First-principles data

Experiment gives GaP (P63mc) a band gap of 2.19 eV (nanostructure, film, 10 K, photoluminescence excitation).
Q: What does HSE06@PBE give for the (11-20) facet of wurtzite GaP (3.9 Å thin film)?
A: The calculated direct gap Eg,dir is 2.801 eV.

Task: estimate the PET-OMat-S (machine-learned potential) result for the (010) facet of NiPtGe2 (P21/c, no. 14) (11.9 Å thin film).
Answer: specific surface energy 0.90 J m⁻²

Task: estimate the GGA-PBEsol result for the (11-20) facet of L11 CuNi (3.7 Å thin film).
Answer: net magnetization 0.22 μ_B/atom

Task: estimate the r2SCAN+D3(BJ) result for InAlSc2N4 (Cm, no. 8).
Answer: electron band mass 0.53 m₀